First-principles data

* LiRuAlSi (space group F-43m, No. 216): DFT (r2SCAN) shear modulus 40 GPa, Young's modulus 110 GPa
* Ni6TeO8 (space group Fm-3m): r2SCAN+U bulk modulus 158 GPa
* CaY2O2 (space group I4/mmm): hybrid DFT (HSE06) calculated band gap 0.00 eV
* Nd3AsTe3 (space group I4_132, No. 214): r2SCAN+rVV10 (remark: 4f moments left out) net magnetic moment 0.00 μB/atom
* ThTi2O6 (space group C2/c, No. 15), spin-unpolarized: hybrid DFT (HSE06) calculated least direct gap 5.12 eV, density 6.48 g/cm³; vs lab value: ThTi2O6 (α, C2/c): density 6.462 g/cm³ (single crystal, from lattice constants, X-ray)
* WCoB (space group Pnma, No. 62): DFT (r2SCAN) bulk modulus 357 GPa
* CuSb16F47 (space group P1), no spin: optB86b-vdW density 4.68 g/cm³
* TlGeF3 (space group R3m, No. 160): HSE06 with spin-orbit coupling where it matters, at 300 K density-of-states mass of the holes in HSE06 3.57 mₑ
* Nd2SiO5 (space group C2/c, No. 15), ion: Cu, by: interstitial, directions: 1: r2SCAN (on a learned potential's structures, which DFT didn't relax again where its forces were small, with any size correction from that potential's own relaxations) migration barrier for interstitial Cu along the easiest path 0.76 eV
* (101)-oriented ScPt2In2 surface (space group Pmmn, No. 59): DFT (r2SCAN) surface energy 1.08 J/m2
* Mg24Cd6AuGaS32 (space group P-43m, No. 215): r2SCANh calculated band gap with spin-orbit coupling 2.30 eV, density 2.88 g/cm³, energy above competing phases 45 meV/atom
* Sc2CoAl3 (space group P6_3/mmc, No. 194): DFT (r2SCAN) volume 16.5 Å³/atom
* (211)-oriented Fe3Co2B3 surface (space group I-42m, No. 121): DFT (r2SCAN) surface energy 2.64 J/m2
* NaLiMgGeSe4 (space group I-4, No. 82): the study of doping limits (r2SCAN+rVV10, against HSE06's band edges) n-type doping limit below the conduction-band bottom 1.52 eV
* NaCeZr2N4 (space group R-3m, No. 166): DFT (PBEsol) (remark: the magnetic order is undecided) net magnetic moment 0.10 μB/atom
* Mg2Si2AsP3 (space group C2, No. 5): DFT (r2SCAN) density 2.64 g/cm³, energy above competing phases 3 meV/atom, cohesive energy 3.72 eV/atom
* Ga2S3 (space group P6_3cm, No. 185): r2SCAN+rVV10 electrons' least distance to the next band, among the states near their edge 0.28 eV, electron mass in the lightest direction 0.30 mₑ, electron mass in the heaviest direction 0.54 mₑ, distance from the electrons' edge to the other spin's 0.00 eV, electrons' distance to the next band at their edge 0.36 eV, holes' least distance to the next band, among the states near their edge 0.00 eV
* MnAs3 (space group Im-3, No. 204): DFT (r2SCAN) net magnetic moment 0.00 μB/atom
* RbNbO2 (space group P63/mmc): DFT (r2SCAN) formation energy -2.19 eV/atom
* Cu(N2)(AsF6) (space group P2_12_12_1, No. 19), spin-unpolarized: r2SCAN+rVV10 volume 13.6 Å³/atom
* Mg2ZnAs2 (space group P3m1, No. 156): DFT (r2SCAN) net magnetic moment 0.00 μB/atom
* Co6GeSi (space group P4/mmm), (112) surface: DFT (r2SCAN) adsorption energy of whole H2O in r2SCAN -0.42 eV
* SiSe2 (space group I-42d, No. 122), As substitutional on Se (As_Se): r2SCAN, against HSE06's band edges defect's donor level, below the conduction-band bottom 2.87 eV, defect's acceptor level, above the valence-band top 1.63 eV, defect's deepest level, from the nearer band edge 1.63 eV, peak energy of the acceptor's emission 1.40 eV, defect's classical barrier to capture 1.35 eV
* Bi2O3 (space group Pa-3): r2SCAN+rVV10 volume 17.7 Å³/atom; vs lab value: Bi2O3 (P-421c): volume 16.91 Å³/atom (diffraction)